DFT results

r2SCAN+rVV10 run on Pd₅Te₃ [P-43m] finished: average volume per atom = 20.4 Å^3/atom
r²SCAN run on Cu₂Cd₂O₅ [Pna2₁] finished: average volume per atom = 12.2 Å^3/atom
r²SCAN run on DyMo4Fe8 [I4/mmm] finished: average volume per atom = 14.2 Å^3/atom
r²SCAN run on c-boron monoarsenide finished: average volume per atom = 13.7 Å^3/atom [experiment: volume 13.63 Å³/atom (diffraction)]
r2SCAN+U run on Cr(BF₄)F₂ [R3m] finished: average volume per atom = 13.8 Å^3/atom
r2SCAN+rVV10 run on Ti₃NbAs₅ [Cm] finished: average volume per atom = 17.7 Å^3/atom
r²SCAN run on SrSnO [C2/m] finished: average volume per atom = 23.2 Å^3/atom
r²SCAN run on Fe4Pt5 [I4/mmm] finished: average volume per atom = 14.2 Å^3/atom
r²SCAN run on FrK2As [P63cm] finished: average volume per atom = 42.5 Å^3/atom
r²SCAN run on LaMnPd₆ [Fm-3m] finished: average volume per atom = 16.7 Å^3/atom
r²SCAN run on Co₂NiCu₅ [R-3m] finished: average volume per atom = 11.2 Å^3/atom
r2SCAN+rVV10 run on Pd₂As [Cmc2₁] finished: average volume per atom = 15.4 Å^3/atom [experiment: volume 14.98 Å³/atom (diffraction)]
r2SCAN+U run on V2MoO4 [Cc] finished: average volume per atom = 10.8 Å^3/atom
r²SCAN run on Ca2Cu5N3 [P1] finished: average volume per atom = 13.1 Å^3/atom
r²SCAN run on Mo₃Ge₂ [P-1] finished: average volume per atom = 15.6 Å^3/atom
r²SCAN run on MgMn₂Pd₃ [P4/mmm] finished: average volume per atom = 15.1 Å^3/atom
r²SCAN run on corundum (aluminium oxide) finished: average volume per atom = 8.5 Å^3/atom [experiment: volume 8.50 Å³/atom (diffraction)]
r²SCAN run on BaAg₂MnO₆ [P4/nmm] finished: average volume per atom = 14.2 Å^3/atom
r²SCAN run on Mn₇C [Pmm2] finished: average volume per atom = 13.3 Å^3/atom
r²SCAN run on Y2HfH7 [P-3m1] finished: average volume per atom = 9.4 Å^3/atom
r²SCAN run on Ta3Fe2Si [C2/m] finished: average volume per atom = 14.5 Å^3/atom
r2SCAN+U run on sodium manganese(III) oxide [P2₁/c] finished: average volume per atom = 10.6 Å^3/atom [experiment: NaMnO2 (C2/m): volume 10.70 Å³/atom (diffraction)]
r²SCAN run on CaTiVCoCu [P4/nmm] finished: average volume per atom = 17.1 Å^3/atom
r²SCAN run on Na₃Pd₂AuSe₄ [Cm] finished: average volume per atom = 25.1 Å^3/atom